{"formula": "C15 Co2Ti", "sg": "Fd-3m", "xc": "PBEsol", "remark": "doubtful", "V/N [Å3/atom]": 11.7, "observed": "volume = 12.55 Å³/atom (diffraction)"}
{"formula": "Ga4SeTe5", "sg": "Cm", "case": "at 4 GPa", "xc": "r2SCAN+D3(BJ)", "V/N [Å3/atom]": 24.5}
{"formula": "Zr2Ti2CrN5 (zirconium titanium chromium nitride)", "sg": "Immm", "case": "uniaxial [100] strain of +4.5%", "xc": "PET-OMat-S (machine-learned potential)", "V/N [Å3/atom]": 10.9}
{"formula": "BaSrBi", "sg": "Imm2", "xc": "PBEsol", "V/N [Å3/atom]": 40.7}